Calculated properties

- Au₃Cu₇ [C2/m], +1.2% [100] uniaxial strain: PBEsol density of states within about 0.2 eV of the Fermi energy 0.287 states/eV per atom, energy difference ΔE with respect to the unstrained lattice 0.807 meV/atom, uniaxial stress (tension positive) 1.503 GPa
- TiWCSi [R3m], +1.2% (0001) biaxial strain: rSCAN density of states within about 0.2 eV of the Fermi energy 0.652 states/eV per atom, mean Fermi speed 3.707 10⁵ m/s
- TiNbMo₃Al₃ [Pmm2], +4.5% shear deformation between [100] and [001]: rSCAN density of states within about 0.2 eV of the Fermi energy 0.629 states/eV per atom
- RhPd4Zn5 [P4/mmm]: MN15-L density of states within about 0.2 eV of the Fermi energy 0.253 states/eV per atom
- YFeGe₂ [Cmcm]: r²SCAN density of states within about 0.2 eV of the Fermi energy 0.861 states/eV per atom
- V₂Se₃ [C2/m], +0.8% [010] uniaxial strain: r²SCAN+D3(BJ) (remark: doubtful: the average over energy may be far from the value at the Fermi level itself, and can even change the other way) density of states within about 0.2 eV of the Fermi energy 0.380 states/eV per atom
- La₂Cu₃ZnSn₄ [P4̄m2], +1.5% (001) biaxial strain: mBEEF density of states within about 0.2 eV of the Fermi energy 0.273 states/eV per atom
- CaZn [Pnma]: PBEsol density of states within about 0.2 eV of the Fermi energy 0.777 states/eV per atom
- Nb4Mo3Ni2 [P-3m1], -1.5% uniaxial strain along [1-100]: HSE06 density of states within about 0.2 eV of the Fermi energy 0.638 states/eV per atom, energy difference ΔE with respect to the unstrained lattice 2.137 meV/atom, uniaxial stress (tension positive) -2.993 GPa
- WRu₂Pt [Amm2], -1% (001) biaxial strain: HSE06 density of states within about 0.2 eV of the Fermi energy 0.431 states/eV per atom
- ZnSe [Fm3̄m], 8 GPa: rSCAN density of states within about 0.2 eV of the Fermi energy 0.250 states/eV per atom, mean Fermi speed 4.515 10⁵ m/s
- Ti₂CuAl₂ [I4mm], -1% (001) biaxial strain: WC density of states within about 0.2 eV of the Fermi energy 0.686 states/eV per atom
- PbInN [P4/nmm]: LDA density of states within about 0.2 eV of the Fermi energy 0.402 states/eV per atom
- HfPd₂In [P4/mmm], +1.5% [100] uniaxial strain: HSE06 density of states within about 0.2 eV of the Fermi energy 0.351 states/eV per atom, mean Fermi speed 5.292 10⁵ m/s, energy difference ΔE with respect to the unstrained lattice 0.743 meV/atom, uniaxial stress (tension positive) 1.043 GPa
- Ca3PdGa3Ge2 [P-62m], +3% biaxial strain in the (0001) plane: HSE06 density of states within about 0.2 eV of the Fermi energy 0.229 states/eV per atom
- isoferroplatinum (FePt₃), 10 GPa: r²SCAN (remark: not the ground state) density of states within about 0.2 eV of the Fermi energy 0.750 states/eV per atom, mean Fermi speed 4.290 10⁵ m/s, spin polarization around the Fermi energy -26.85 %, maximum site-projected spin moment 3.466 Bohr magnetons; vs measured: FePt3 (Pm-3m) at ambient pressure: ordered moment 3.3 μB (for Fe, neutron diffraction)